PET-OMat-S (machine-learned potential) gives TaAs (tantalum monoarsenide) (I4_1md) (+1.6% equibiaxial strain in (001), other strain components zero) (remark: without LO-TO splitting) a highest-frequency Γ mode without LO–TO splitting of 238 1/cm. When unstrained TaAs (non-centrosymmetric body-centred tetragonal, I41md) is measured, the highest zone-centre phonon is 260.9 cm⁻¹ (single crystal, 300 K, polarized Raman scattering).
DFT (PBE) predicts that β-PtO2 (Pnnm) (-1.2% biaxial strain in the (001) plane) (remark: without LO-TO splitting) has a highest-frequency Γ mode without LO–TO splitting of 687 1/cm. Experimentally, unstrained PtO2 (α, P-3m1) has a highest zone-centre phonon of 560 cm⁻¹ (Eg, highest of Raman-active modes only, Raman scattering).